Mo2 N6 W1 Zr3 (space group P3m1) was studied in DFT-PBE, where its mean atomic volume equals 11.3 Å3/atom.
Ga1 Mg2 O5 V1 (space group Cc) was studied in PBE+U, where its ΔE_f equals -2.65 eV/atom.
Mo1 O9 W2 (space group P-3m1) was studied in PET-OMat-S (machine-learned potential), where its mean atomic volume equals 14.2 Å3/atom.
Within DFT-PBE, Al2 Ga6 N7 P1 (space group Cm) is found to have a mean atomic volume of 12.4 Å3/atom.
Within DFT-PBEsol, Al2AsSb (space group P-4m2) (on the lattice of Ga2AsSb) is found to have a shear modulus (VRH average) of 33.42 GPa, a Hill-averaged Young's modulus of 85.35 GPa, an elastic constant C11 of 115.0 GPa, an elastic constant C12 of 28.01 GPa and an elastic constant C13 of 48.54 GPa.
Within rVV10, B1 N2 Sb1 (space group C2/m) is found to have a mean atomic volume of 14.1 Å3/atom.
Within PBE+D3(BJ), S5 Se3 Sn3 Ti1 (space group P3m1) (-1.2% strain applied along the [1-100] axis) is found to have a longitudinal stress in uniaxial tension (+) or compression (−) of -1.329 GPa.
Within SevenNet-l3i5 (machine-learned potential), Ga1 N2 Sc1 (space group P3m1) (shear strain of +5.4% between the [11-20] and [0001] directions) is found to have a strain-induced change in total energy of 5.633 meV atom⁻¹ and a shear stress σ_s of 2.532 GPa.
C3 Fe17 Ho2 (space group R-3m) was studied in DFT-PBE (remark: 4f levels left out), where its calculated E_CBM − E_VBM over the mesh k-points only (may exceed the true E_g, taken as 0 if below 0.1 eV) equals 0.00 eV.
Within DFT-r2SCAN, Mo2 N1 (space group I4_1/amd) (-2% isotropic strain within the (001) plane) is found to have a mean atomic volume of 11.8 Å3/atom. In the lab, unstrained Mo2 N1 (I41/amd) shows a volume of 11.76 Å³/atom (diffraction).
An atomically thin sheet of Mo1 Te2 (uniaxially strained by +4.8% along a shortest lattice vector) was studied in DFT (LDA), where its IP equals 5.20 eV.
Within DFT-PBE, C4 Hf2 Nb1 Ta1 (space group C2/m) (-1% isotropic strain within the (001) plane) is found to have a cell length a of 10.60 Å, a b-axis length of 3.185 Å, a lattice parameter c of 5.605 Å, a crystallographic density D_x of 12.10 g/cm³, an average nearest-neighbor distance ⟨d_NN⟩ of 2.247 Å and a minimum distance from Ta to its nearest neighbors of 2.230 Å.
Ge1 O4 Zr1 (space group P2_1/c) was studied in DFT-HSE06, where its calculated E_g equals 4.31 eV.
Al1 B1 Sb2 (space group Amm2) was studied in rVV10, where its mean atomic volume equals 25.1 Å3/atom.
Within DFT-r2SCAN, Cu2 In1 (space group P-3m1) is found to have a mean atomic volume of 15.7 Å3/atom.
Sr2CaTi3O9 (space group Cmmm) was studied in DFT (LDA), where its longest Ca bond length in the first coordination shell equals 2.720 Å.
Co1 Lu1 Rh1 (space group Imma) was studied in DFT-r2SCAN, where its magnetic moment equals 0.54 μ_B/atom.
Within PET-OMat-S (machine-learned potential), Fe2 Mn1 Ni3 (space group P4/mmm) is found to have a mean atomic volume of 11.3 Å3/atom.
Al1 O8 Sc3 Zn2 (space group R-3m) (+2% isotropic strain within the (0001) plane) was studied in DFT-PBEsol, where its mean atomic volume equals 11.5 Å3/atom.
Within DFT (LDA), an atomically thin sheet of B1 Sb1 is found to have a lowest ω_opt(Γ) (< 0 if imaginary) of -177.3 cm-1.
Within DFT-PBEsol, cubic LaTiO3 (space group Pm-3m) is found to have an electronic DOS in a window of about ±0.2 eV centered on the Fermi energy of 0.387 states/eV per atom.
Within DFT-PBEsol, zinc-blende InP (space group F-43m) (+1.2% biaxial strain in the (001) plane) is found to have a mean atomic volume of 25.6 Å3/atom. Measurements on unstrained InP (F-43m) find a volume of 25.41 Å³/atom (diffraction).
Ge1 Si1 Sn2 (space group Pmm2) (+0.5% isotropic strain within the (001) plane) was studied in DFT-PBE, where its electronic DOS in a window of about ±0.2 eV centered on the Fermi energy equals 0.051 states/eV per atom.
Within DFT-r2SCAN, rock-salt HfN (+3% isotropic strain within the (001) plane) (remark: doubtful) is found to have a strain-induced change in total energy of 38.52 meV atom⁻¹.